Sn₂GeC [P3m1] / SevenNet-l3i5 (machine-learned potential) / Voigt–Reuss–Hill shear modulus: 20.73 GPa / isotropic Young's modulus in the Voigt–Reuss–Hill (VRH) scheme: 56.65 GPa / elastic stiffness c11: 90.84 GPa / elastic stiffness c12: 51.12 GPa / elastic stiffness c13: 57.45 GPa / elastic stiffness c33: 136.4 GPa
Ge₄SSeTe₂ [Pm], [100], [010] shear strain component = +2.25% / GLLB-SC / effective mass of electrons: 0.32 mₑ
gallium telluride (GaTe), two-dimensional crystal / PET-OMat-S+D3(BJ) (machine-learned potential) / min. optical phonon freq. at Γ (imag. as negative): 41.55 cm⁻¹
In6P5As [P3m1] / HSE06@PBE / calculated band gap: 1.01 eV
barium iron niobate (Ba₂FeNbO₆) [P4/mmm], [100], [001] shear strain component = +3.6% / SevenNet-l3i5 (machine-learned potential) / strain-induced change in total energy: 4.837 meV atom⁻¹ / tangential stress: 3.080 GPa
In2GaYN4 [Pm], +2% uniaxial strain along [001], other dimensions held / LDA / effective mass of electrons: 0.11 mₑ
CuAu-ordered Ga₂SbAs [P4̄m2] / PBEsol / min. optical phonon freq. at Γ (imag. as negative): 58.56 cm⁻¹
Ga₄ISe₂S [Cm] / PET-MAD-S 1.6 (machine-learned potential) / min. optical phonon freq. at Γ (imag. as negative): -47.32 cm⁻¹
VWN₂ [Pmm2], (001)-plane biaxial strain: +1.6% / PBEsol / distance from vanadium to the furthest atom in its first coordination sphere: 2.131 Å / out-of-plane strain normal to (001): -0.840 %
Ti₅NbC₃N₃ [P3m1], under uniaxial strain of -1% in the [11̄00] direction / PBE / density of states N(E) averaged over approximately EF ± 0.4 eV: 0.332 states/eV per atom / strain-induced change in total energy: 1.453 meV atom⁻¹ / uniaxial stress σ (positive in tension): -4.612 GPa
KH [Fm-3m] / PBEsol / atomic volume: 22.0 Å3/atom; vs expt.: volume = 23.15 Å³/atom (diffraction)
Cd₃MgZn₂O₆ [P31m], under uniaxial strain of +1% in the [112̄0] direction / PBEsol / min. optical phonon freq. at Γ (imag. as negative): 68.96 cm⁻¹
Ba3BPO7 [P63mc], -1.5% uniaxial strain along [0001] / PBE / strain-induced change in total energy: 1.178 meV atom⁻¹ / uniaxial stress σ (positive in tension): -1.546 GPa
W₂IrCo₂B₅ [Imm2] / PBE / largest local magnetic moment (spin contribution): 0.510 Bohr magnetons
NbAl [R3̄m] / revPBE / density of states N(E) averaged over approximately EF ± 0.2 eV: 0.727 states/eV per atom / ⟨vF⟩: 4.619 10⁵ m/s
Ti2FeSeS2 [C2] / PET-OMat-S (machine-learned potential) / atomic volume: 15.6 Å3/atom
Heusler Ni₂MnSn / r2SCAN / formation enthalpy: -0.27 eV atom⁻¹; vs expt.: formation enthalpy = -119 kJ/mol (give or take 0.03, by high-temperature direct reaction calorimetry)
CaCd₂Sb₂ [P3̄m1], same cell size and shape as CaMn₂Sb₂ / PET-OMat-S (machine-learned potential) / min. optical phonon freq. at Γ (imag. as negative): 49.63 cm⁻¹
RuNi₃Si₈ [Cmmm] / SCAN (remark: doubtful: it includes the strain energy of another functional's geometry) / formation enthalpy: -0.36 eV atom⁻¹
Ga₃AlP₄ [Amm2], at 3 GPa / PBEsol / distance from phosphorus to the furthest atom in its first coordination sphere: 2.336 Å / volumetric change: -3.217 %
RuMoCN [P6₃mc] / WC (remark: doubtful: it includes the strain energy of another functional's geometry) / formation enthalpy: 0.15 eV atom⁻¹
LiMnF3 [R-3] / r2SCAN / atomic volume: 10.9 Å3/atom
bcc silver / PBE / atomic volume: 18.0 Å3/atom; vs expt.: Ag (Fm-3m): volume = 17.05 Å³/atom (293 K, diffraction)
Ta4OsFe2Ir [R-3m], -3.6% uniaxial strain along [0001] / PBE / density of states N(E) averaged over approximately EF ± 0.2 eV: 0.820 states/eV per atom / DOS spin polarization near EF: 28.46 % / largest local magnetic moment (spin contribution): 1.765 Bohr magnetons / strain-induced change in total energy: 16.01 meV atom⁻¹ / uniaxial stress σ (positive in tension): -9.659 GPa
WSSe [Cm], (100)-plane biaxial strain: -0.8% / GFN1-xTB (tight binding) / mh* (harmonic average over directions): 0.773 mₑ / strain-induced change in total energy: 1.576 meV atom⁻¹ / mean in-plane normal stress in the tension-positive convention: -1.796 GPa
MgS [P63mc] / HSE06@PBE / calculated band gap: 4.50 eV
TaMnRuAl [F-43m] / SevenNet-0 (machine-learned potential) / bulk modulus: 197 GPa
GaP [R-3m] / MS2 / atomic volume: 20.7 Å3/atom; vs expt.: GaP (F-43m): volume = 20.24 Å³/atom (diffraction)
Sb₂Se₂Te, two-dimensional crystal, εyy = +2.25%, other strain components zero, y in-plane and ⊥ shortest lattice vector / PBE / electron affinity: 4.94 eV
HfTiSi₂ [P2₁/m], (100)-plane biaxial strain: +1% / MACE-MPA-0 (machine-learned potential) / atomic volume: 16.3 Å3/atom
Ni₂Cu₃ [C2/m] / PBEsol (remark: doubtful) / density of states N(E) averaged over approximately EF ± 0.2 eV: 0.753 states/eV per atom
SrCuZnGe₂ [I4̄m2], (001)-plane biaxial strain: -0.75% / PBEsol / atomic volume: 18.4 Å3/atom